[MACE-MPA-0 (machine-learned potential)] Th2GaH4 (I4/mcm): volume = 13.4 Å³ per atom
[SevenNet-l3i5 (machine-learned potential)] lithium thioindate (P3m1): volume = 24.0 Å³ per atom [lab value: LiInS2 (Pna21): volume 22.43 Å³/atom (diffraction)]
[DFT (PBE)] rock salt zirconium carbide (Fm-3m): volume = 13.0 Å³ per atom [lab value: volume 12.98 Å³/atom (298 K, diffraction)]
[DFT (PBEsol)] Cs2PbSnBr6 (I4/mmm): volume = 39.5 Å³ per atom
[DFT-LDA] GaAl2As3 (Imm2), P = 6 GPa: volume = 20.9 Å³ per atom
[PET-OMAD-S (machine-learned potential)] NbSi6C5Ge2 (R3m): volume = 13.3 Å³ per atom
[WC] GaBNP (P3m1), P = 10 GPa: volume = 11.3 Å³ per atom
[PET-OMAD-S (machine-learned potential)] CdHgSeTe (P3m1), -1% [0001] uniaxial strain: volume = 31.2 Å³ per atom